With r2SCAN meta-GGA, we obtain for KBa7Ni9Ru3Zn4GeAs15 (Pmm2, no. 25) a cell volume per atom of 21 Å^3/atom. Calculations on Cs4Rb2MgV2PoO8 (I-4, no. 82) with r2SCAN meta-GGA yield a cell volume per atom of 28 Å^3/atom. With r2SCAN meta-GGA, we obtain for LaB3N (I4/mmm, no. 139) a cell volume per atom of 12 Å^3/atom. With r2SCAN meta-GGA, we obtain for Li6Zn3N4 (P3m1, no. 156) a cell volume per atom of 10 Å^3/atom. With r²SCAN+rVV10, we obtain for GeSi4H2Cl (C2/m) a cell volume per atom of 19 Å^3/atom. With r²SCAN+rVV10, we obtain for hexagonal rhodium monoboride a cell volume per atom of 10 Å^3/atom. With GGA-PBEsol, we obtain for V11Se16 (P-1, no. 2) a cell volume per atom of 17 Å^3/atom. With r2SCAN meta-GGA, we obtain for Mg2CdAs2 (P42/nmc) (no spin) a cell volume per atom of 24 Å^3/atom. Calculations on Be3Al2C3 (Cm, no. 8) with r2SCAN meta-GGA yield a cell volume per atom of 9 Å^3/atom. With r²SCAN+rVV10, we obtain for Ba2HfTe4 (Pbam, no. 55) a cell volume per atom of 38 Å^3/atom. With r²SCAN+rVV10, we obtain for Ge3As2Te6 (R-3m, no. 166) a cell volume per atom of 27 Å^3/atom. Calculations on SrCu2Si2 (I4/mmm) with r2SCAN meta-GGA yield a cell volume per atom of 17 Å^3/atom. In experiments on SrCu2Si2 (I4/mmm), the volume is 17.64 Å³/atom (diffraction). Calculations on KAlSiTeSe3 (P1, no. 1) with r²SCAN+rVV10 yield a cell volume per atom of 30 Å^3/atom. With HSE06 hybrid DFT, we obtain for chalcopyrite TlCuS2 (I-42d) a cell volume per atom of 22 Å^3/atom. Measurements on it find a volume of 21.87 Å³/atom (diffraction). With r2SCAN meta-GGA, we obtain for MoIn15Al16Sb32 (P-42m, no. 111) a cell volume per atom of 32 Å^3/atom. With r2SCAN meta-GGA, we obtain for SnIrBr5 (P2_1/c, no. 14) (no spin) a cell volume per atom of 35 Å^3/atom.